First-principles data

Q: What does DFT-r2SCAN give for Sc2LaAlO6 (R3, no. 146) (on the lattice of Sc2InAlO6)?
A: The harmonic mean of the directional hole effective masses is 1.763 m0.

Task: estimate the DFT-r2SCAN result for In2GaAlO4 (P-3m1, no. 164).
Answer: formation energy -2.00 eV per atom

Task: estimate the PBE+D3(BJ) result for CaH2O2 (P-3m1, no. 164).
Answer: cell volume per atom 10.6 A^3/atom
Experiment gives it a volume of 10.84 Å³/atom (83 K, diffraction).

Q: What does DFT-PBE give for ScBN2 (Cm, no. 8) (+2% biaxial strain in the (001) plane)?
A: The cell volume per atom is 10.0 A^3/atom.

Q: What does DFT-PBEsol give for NbSiC2 (Pm) (+3.6% biaxial strain in the (001) plane, other dimensions held)?
A: The theoretical E_gap is 0.00 eV.

Q: What does DFT-PBE give for GdCuZn (Imm2, no. 44)?
A: The total magnetic moment per atom is 2.42 μB per atom.

Task: estimate the DFT-PBE result for weberite-type Y3TaO7 (C2221, no. 20) (+2% uniaxial strain along [010]).
Answer: harmonic mean of the directional hole effective masses 1.841 m0

Task: estimate the DFT-PBEsol result for a 2D sheet of HfZrSn2Se8 (+1.2% uniaxial strain in its plane, at right angles to a shortest lattice vector).
Answer: a-axis lattice constant 7.459 Å, cell parameter along the b axis 13.42 Å, ⟨dNN⟩ 2.673 Å, thickness d from the bottommost to the topmost atom 3.159 Å, min. Se–1NN distance 2.657 Å and maximum first-shell bond length around selenium 2.782 Å

Task: estimate the DFT-PBEsol result for Si5Ge3 (P-43m, no. 215) (at 1 GPa).
Answer: a-axis lattice constant 5.491 Å, ρ 3.594 g/cm³, ⟨dNN⟩ 2.366 Å, min. Si–1NN distance 2.354 Å, maximum first-shell bond length around silicon 2.386 Å and ΔV/V -1.135 %

Q: What does DFT-PBE give for InAlO3 (R32, no. 155) (-2.4% biaxial strain in the (10-10) plane) (remark: doubtful)?
A: The harmonic mean of the directional hole effective masses is 1.590 m0.

Task: estimate the DFT-PBE result for RbKAu6S4 (Cm, no. 8) (-2.25% uniaxial strain along [001], other dimensions held).
Answer: harmonic mean of the directional hole effective masses 1.473 m0, E_strain 1.106 meV per atom and longitudinal stress in uniaxial tension (+) or compression (−) -0.499 GPa

Q: What does DFT-PBE give for CsCoCl3 (P63/mmc, no. 194) (spins ferromagnetic)?
A: The formation energy is -1.23 eV per atom.

Task: estimate the LAK result for a sheet of Sb2SeTe2 (remark: doubtful).
Answer: E_vac − E_CBM 3.89 eV

Task: estimate the DFT (LDA) result for TiAl (P4/mmm, no. 123) (on the lattice of MnAl).
Answer: elastic constant C13 241.6 GPa, elastic constant C33 311.5 GPa and elastic constant C44 221.5 GPa

Q: What does DFT (LDA) give for CsCl-type PdLi (Pm-3m, no. 221)?
A: The cell volume per atom is 12.1 A^3/atom.
As measured, it has a volume of 13.19 Å³/atom (diffraction).

Q: What does DFT-r2SCAN give for CsCl-type HfRu?
A: The formation energy is -0.90 eV per atom.
Measurements on it find a formation enthalpy of -183.6 kJ/mol, or -0.9514 eV/atom (calorimetry).

Q: What does MACE-MPA-0 (machine-learned potential) give for SrAl2HfO6 (P4/mmm, no. 123)?
A: The Hill shear modulus is 107.4 GPa, the Young's modulus (Voigt–Reuss–Hill average) is 269.6 GPa, the elastic constant C11 is 298.9 GPa, the elastic constant C12 is 146.1 GPa, the elastic constant C13 is 104.0 GPa and the elastic constant C33 is 350.0 GPa.

Task: estimate the DFT-PBEsol result for gamma′-TiNi3.
Answer: lowest zone-center optical phonon frequency (negative if imaginary) 204.8 cm⁻¹

Task: estimate the EAM (force field) result for FePtNi (P3m1) (remark: without LO-TO splitting).
Answer: highest optical phonon frequency at Γ 275 cm⁻¹

Q: What does PBE+D3(BJ) give for InS (R3m, no. 160) (remark: doubtful)?
A: The static dielectric constant is 9.9.

Q: What does DFT-PBE give for wurtzite CuCl (+0.8% uniaxial strain along [1-100])?
A: The average strain perpendicular to the loading direction is -0.305 %.

Q: What does HSE06+D4 give for MgZnO2 (P3m1) (+0.8% biaxial strain in the (0001) plane)?
A: The theoretical direct band gap is 3.078 eV.
Measurements on MgZnO2 (alloy, P63mc) find a band gap of 4.5 eV (film).

Q: What does DFT-PBE give for α-quartz SiO2 (P3221, no. 154) (-3.6% uniaxial strain along [0001], other dimensions held)?
A: The lowest zone-center optical phonon frequency (negative if imaginary) is 122.8 cm⁻¹ and the ε∞ (isotropic average) is 2.463.
Measurements on unstrained SiO2 (α-quartz, P3121) find an electronic permittivity of 2.4.

Task: estimate the DFT-PBEsol result for TaNbWC3 (P3m1).
Answer: formation energy -0.39 eV per atom

Q: What does DFT-PBEsol give for β-Si3N4?
A: The a-axis lattice constant is 7.648 Å, the unit-cell edge length c is 2.919 Å, the ρ is 3.151 g/cm³ and the ⟨dNN⟩ is 1.741 Å.
In experiments on Si3N4 (P63/m), a = 7.608, c = 2.911 Å (β) and the density is 3.1 g/cm³ (β, ceramic, hot-pressed).

Q: What does SCAN give for CsCl-type AlPd (remark: doubtful)?
A: The avg. Fermi velocity vF is 10.37 10⁵ m/s.

Task: estimate the DFT-PBE result for a 2D sheet of HfZrNbSe6 (+1.5% biaxial strain in its plane) (remark: doubtful).
Answer: near-Fermi-level density of states (DOS, window half-width ≈ 0.2 eV) 0.555 states/eV per atom

Q: What does MACE-MPA-0+D3(BJ) (machine-learned potential) give for Sc3In2AlN6 (C2/m, no. 12) (-0.8% biaxial strain in the (001) plane)?
A: The cell volume per atom is 11.1 A^3/atom.

Q: What does LAK give for Ga4AlBi5 (I-4, no. 82) (remark: doubtful)?
A: The near-Fermi-level density of states (DOS, window half-width ≈ 0.2 eV) is 0.025 states/eV per atom.

Q: What does DFT-PBE give for SrTi2ZrO6 (P4/mmm, no. 123)?
A: The cell volume per atom is 11.8 A^3/atom.

Task: estimate the rVV10 result for VFeP2S6 (C2, no. 5) (-1% biaxial strain in the (001) plane).
Answer: maximum local spin moment 2.930 μB, E_strain 1.800 meV per atom and mean in-plane stress σ∥ (positive = tensile) -1.501 GPa

Task: estimate the PET-OMat-S (machine-learned potential) result for Al5In3P2As2Sb4 (Cm, no. 8).
Answer: cell volume per atom 28.0 A^3/atom